First-principles data

β-GaS in No. 194, -1% biaxial strain parallel to (0001)
functional: PBE+D3(BJ)
frequency of the lowest Γ-point optical mode (negative values denote imaginary frequencies): 22.87 cm^-1

hcp Mg
functional: r2SCAN
density of electronic states g(E) within roughly 0.2 eV on either side of the Fermi level: 0.370 states/eV per atom
average electron speed at the Fermi level: 10.01 10⁵ m/s

TaNbSe3 in No. 11, at 2 GPa
functional: r²SCAN+rVV10
density of electronic states g(E) within roughly 0.2 eV on either side of the Fermi level: 0.393 states/eV per atom

Cd4SnSe4Te in No. 160
functional: PBE
V/N: 25.3 Å3/atom

IrCoSi2 in No. 4, -0.5% biaxial strain parallel to (001)
functional: MACE-MPA-0 (machine-learned potential)
V/N: 12.1 Å3/atom

Li3AsO4 in No. 31, +1% biaxial strain parallel to (001)
functional: PBE
calculated bandgap energy: 4.12 eV

TaMo3S6Se2 in Pm, +1% biaxial strain in the (001) plane
functional: PBE+D3(BJ)
V/N: 18.5 Å3/atom

orthorhombic CsAgCl2
functional: revPBE+D3(BJ)
hole effective mass m_h* harmonically averaged over directions: 1.423 m_e

Hf3ZrO8 in No. 25, +2.4% biaxial strain parallel to (100)
functional: MACE-MPA-0 (machine-learned potential)
V/N: 11.7 Å3/atom

Ta2O5 in No. 139
functional: PBE
energy difference ΔE with respect to the Cmmm phase: 107.2 meV/atom

h-BN in No. 194, -0.8% uniaxial strain parallel to [1-100]
functional: rev-vdW-DF2
a-axis length: 2.496 Å
c-axis lattice parameter: 6.544 Å
density ρ: 2.323 g/cc
nearest-neighbor distance averaged over all atoms: 1.441 Å
shortest B–neighbor distance in the first coordination shell: 1.441 Å
first-shell B bond distance (max.): 1.447 Å
experiment: unstrained BN (hexagonal B12, P63/mmc): a = 2.52, c = 6.7 Å; unstrained BN (hexagonal, P63/mmc): density 2.26 g/cm³

HfC in No. 225, at the lattice parameters of TaC
functional: PBEsol
density of electronic states g(E) within roughly 0.2 eV on either side of the Fermi level: 0.137 states/eV per atom
G_VRH: 244.5 GPa
E_Hill: 607.6 GPa
C11: 862.0 GPa
C12: 159.1 GPa
C44: 191.1 GPa
experiment: unstrained HfC (B1 NaCl, Fm-3m): C12 114 GPa (298 K); unstrained HfC (Fm-3m): shear modulus 195 GPa (room-temperature experiment of Brown et al. 1966), C11 500 GPa, C44 180 GPa; unstrained HfC (face-centered cubic, Fm-3m): Young's modulus 425 GPa

Li2NbBiO6 in No. 148
functional: PBEsol
conduction-band effective mass: 0.72 m_e

Ti2Nb3N5 in No. 187, (0001) biaxial strain, ε_∥ = +1.6%, ε_⊥ = 0
functional: LDA
nearest-neighbor distance averaged over all atoms: 2.182 Å
shortest Ti–neighbor distance in the first coordination shell: 2.148 Å
first-shell Ti bond distance (max.): 2.186 Å

FeNiO2 in No. 156
functional: PBE
spin polarisation of the electronic states near the Fermi level: -55.80 %
largest single-site spin moment (m_max): 3.650 μB

RuCo3Si4 in R3, -4.5% uniaxial strain along [1-100]
functional: LAK
density of electronic states g(E) within roughly 0.2 eV on either side of the Fermi level: 0.397 states/eV per atom
spin polarisation of the electronic states near the Fermi level: -35.78 %
largest single-site spin moment (m_max): 0.739 μB

WMoO6 in No. 123, at 7.5 GPa
functional: LDA
remark: doubtful
density of electronic states g(E) within roughly 0.2 eV on either side of the Fermi level: 0.091 states/eV per atom

MgLaYO4 in I4mm
functional: PBEsol
remark: doubtful
hole effective mass m_h* harmonically averaged over directions: 1.562 m_e

LiPd4Au2Cd in Pmmm
functional: rSCAN
remark: doubtful: it includes the strain energy of another functional's geometry
E_form: -0.24 eV atom⁻¹

HfSi3O8 in No. 5, at the lattice parameters of GeSi3O8
functional: PBEsol+U
remark: doubtful
hole effective mass m_h* harmonically averaged over directions: 3.008 m_e

NaBiO2 in No. 15, -0.75% uniaxial strain parallel to [001]
functional: PBE
conduction-band effective mass: 0.42 m_e

CsLiBi2O6 in No. 155
functional: SevenNet-0+D3(BJ) (machine-learned potential)
V/N: 14.9 Å3/atom

Ta2CSi in No. 166
functional: revPBE
E_form: -0.38 eV atom⁻¹

HfTi3O8 in No. 65, -0.5% biaxial strain parallel to (001)
functional: PBEsol
frequency of the lowest Γ-point optical mode (negative values denote imaginary frequencies): -70.62 cm^-1
⟨ε_∞⟩: 7.046
long-wavelength index of refraction (isotropic average): 2.654